Calculated properties

| Formula | Space group | Functional | Volume per atom [Å³ per atom] | experiment |
|---|---|---|---|---|
| MgCuSn | P42/mmc | r2SCAN | 19.8 | MgCuSn (F-43m): volume 20.09 Å³/atom (diffraction) |
| Na₂NiF₄ | Pbam | r²SCAN+U | 11.8 | - |
| LiRhGeO₄ | Imma | r2SCAN | 10.4 | - |
| Na(H₂S)(SeH) | C2/m | r²SCAN+rVV10 | 22.7 | - |
| ScMoO₄ | P1̄ | r²SCAN+rVV10 | 11.4 | - |
| AlSnF₅ | P4 | r2SCAN | 14.1 | - |
| SrRh₂Sb₂ | I4/mmm | r²SCAN+rVV10 | 22.5 | - |
| BaBeSb2 | P4/nmm | r²SCAN+rVV10 | 28.0 | - |